Formula & Space group & System & experimental value & Theory & Remark & Result \\
\hline
Hf$_{2}$GaC & R3m & - & - & optB88-vdW & doubtful: it includes the strain energy of another functional's geometry & formation energy -0.88 eV per atom \\
NbS$_{2}$H & - & nanosheet & - & TASK & - & computed band gap 2.88 eV \\
Zr$_{8}$MnNi & C2/m & superlattice with 1/1 periodicity & - & r2SCAN & - & density 6.858 g/cm³; mean distance to the nearest neighbour 2.758 Å; lattice constant a 11.34 Å; lattice constant b 3.267 Å; lattice constant c 11.03 Å; β of the conventional cell 92.14 ° \\
Pt2Mo-type VNi$_{2}$ & Immm & - & - & r²SCAN+rVV10 & - & density of states within about 0.4 eV of the Fermi level 0.803 states/eV per atom \\
Cu$_{3}$Ni$_{3}$C$_{2}$ & R32 & superlattice with 1/1 periodicity & - & r2SCAN & doubtful: the average over energy may be far from the value at the Fermi level itself, and can even change the other way & density of states within about 0.4 eV of the Fermi level 0.346 states/eV per atom \\
Nb2Ta2AlGa & P-3m1 & 2 + 2 superlattice & - & vdW-DF-cx & doubtful: it includes the strain energy of another functional's geometry & formation energy -0.16 eV per atom \\
Ni$_{3}$Pd$_{3}$Cd$_{2}$ & P$\bar{6}$m2 & superlattice with 1/1 periodicity & - & PBEsol & - & magnetic moment 0.23 μB per atom \\
Sr$_{2}$AgMg & P2$_{1}$/m & - & - & r2SCAN & - & density of states within about 0.4 eV of the Fermi level 0.757 states/eV per atom \\
IrGe & Pnma & - & volume 15.37 Å³/atom (diffraction) & r2SCAN & - & volume 15.7 Å³ per atom \\
Ba$_{4}$GeP & P4/mmm & - & - & PBEsol & - & elastic constant C33 54.88 GPa; elastic constant C44 5.58 GPa; Poisson's ratio (Hill average) 0.338; longitudinal speed of sound in a polycrystal 2.924 km/s; transverse speed of sound in a polycrystal 1.448 km/s; elastic Debye temperature 143.7 K \\
InGaP2 & P3m1 & 3 + 3 superlattice & - & PBEsol & - & bulk modulus 73 GPa \\
Mg$_{2}$Ag$_{2}$AsP & P4/nmm & superlattice with 4/4 periodicity & - & r2SCAN & - & computed band gap 0.00 eV \\
Sc$_{2}$GaS & P6$_{3}$/mmc & - & - & HSE06 & doubtful: it includes the strain energy of another functional's geometry & formation energy -1.30 eV per atom \\
Mo$_{3}$MnIn$_{2}$C$_{2}$ & P3m1 & - & - & PBEsol & - & volume 13.8 Å³ per atom \\
V$_{4}$W$_{2}$MnFe & Pmm2 & - & - & PBEsol & - & volume 12.9 Å³ per atom \\
InGaSe$_{3}$ & R3m & - & - & SevenNet-l3i5+D3(BJ) (machine-learned potential) & - & shear modulus (Hill average) 14.38 GPa; Young's modulus (Hill average) 37.84 GPa; elastic constant C11 75.09 GPa; elastic constant C12 30.43 GPa; elastic constant C13 16.99 GPa; elastic constant C33 44.38 GPa \\